Computed values

Within r2SCAN, Mg6GeO8 (space group Fm-3m) is found to have an a of 8.371 angstrom, a density of 3.923 g/cm3, an average distance from each atom to its closest neighbor of 2.007 angstrom, a smallest first-neighbour distance of oxygen of 1.909 angstrom and a distance from O to its farthest first-shell neighbor of 2.101 angstrom.

Within r2SCAN, Y2In2AlN5 (space group R-3m) is found to have an a of 3.310 angstrom, a c lattice constant of 39.66 angstrom, a density of 6.677 g/cm3, an average distance from each atom to its closest neighbor of 2.304 angstrom, a smallest first-neighbour distance of aluminum of 2.211 angstrom and a distance from Al to its farthest first-shell neighbor of 2.211 angstrom.

N2SeS2O2 (space group C2/c) (at 1.5 GPa) was studied in r2SCAN+D3(BJ), where its a equals 15.96 angstrom, its lattice parameter b equals 4.332 angstrom, its c lattice constant equals 6.634 angstrom, its density equals 2.977 g/cm3, its average distance from each atom to its closest neighbor equals 1.536 angstrom and its smallest first-neighbour distance of selenium equals 1.810 angstrom.

MgZnO2 (space group P-4m2) was studied in r2SCAN, where its a equals 3.230 angstrom, its c lattice constant equals 9.076 angstrom, its density equals 4.269 g/cm3, its average distance from each atom to its closest neighbor equals 1.969 angstrom, its smallest first-neighbour distance of zinc equals 1.977 angstrom and its distance from Zn to its farthest first-shell neighbor equals 1.982 angstrom.

SrCa2SSe2 (space group Immm) (-1.2% biaxial strain in the (001) plane) was studied in r2SCAN, where its a equals 4.169 angstrom, its lattice parameter b equals 5.901 angstrom, its c lattice constant equals 12.77 angstrom, its density equals 3.782 g/cm3, its average distance from each atom to its closest neighbor equals 2.940 angstrom and its smallest first-neighbour distance of sulfur equals 2.925 angstrom.

Within r2SCAN, Ti4MoWAl6 (space group C2/m) is found to have an a of 8.102 angstrom, a lattice parameter b of 8.408 angstrom, a c lattice constant of 5.860 angstrom, a density of 5.613 g/cm3, an average distance from each atom to its closest neighbor of 2.702 angstrom and a β angle of the conventional unit cell of 110.2 deg.

HgO2 (space group Pa-3) (at 10 GPa) was studied in r2SCAN, where its a equals 5.345 angstrom, its density equals 10.12 g/cm3, its average distance from each atom to its closest neighbor equals 1.748 angstrom, its smallest first-neighbour distance of oxygen equals 1.457 angstrom, its distance from O to its farthest first-shell neighbor equals 1.457 angstrom and its volume change equals -7.622 %.

Ta5V (space group Cmmm) (+0.75% biaxial strain in the (010) plane) was studied in r2SCAN, where its a equals 4.659 angstrom, its lattice parameter b equals 13.68 angstrom, its c lattice constant equals 3.283 angstrom, its density equals 15.17 g/cm3, its average distance from each atom to its closest neighbor equals 2.771 angstrom and its smallest first-neighbour distance of tantalum equals 2.724 angstrom.

Within HSE06, cubic double perovskite Sr2AlNbO6 (+2% biaxial strain in the (111) plane) is found to have an a of 7.850 angstrom, a density of 5.373 g/cm3, an average distance from each atom to its closest neighbor of 2.104 angstrom, a smallest first-neighbour distance of niobium of 1.985 angstrom, a distance from Nb to its farthest first-shell neighbor of 1.985 angstrom and a lattice strain perpendicular to the (111) planes of -1.032 %. Measurements on unstrained Sr2AlNbO6 (Fm-3m) find a = 7.779 Å (295 K, X-ray powder diffraction).

BaSrPtI (space group P2_1/m) was studied in r2SCAN, where its a equals 6.513 angstrom, its lattice parameter b equals 4.632 angstrom, its c lattice constant equals 9.518 angstrom, its density equals 6.412 g/cm3, its average distance from each atom to its closest neighbor equals 3.209 angstrom and its β angle of the conventional unit cell equals 99.43 deg.

Within r2SCAN+D3(BJ), Hf3ZrS8 (space group P-3m1) is found to have an a of 7.279 angstrom, a c lattice constant of 5.869 angstrom, a density of 5.445 g/cm3 and an average distance from each atom to its closest neighbor of 2.542 angstrom.

Within r2SCAN+rVV10, BiSb3Te6 (space group R3m) is found to have an a of 4.312 angstrom, a c lattice constant of 62.08 angstrom, a density of 6.676 g/cm3 and an average distance from each atom to its closest neighbor of 3.047 angstrom.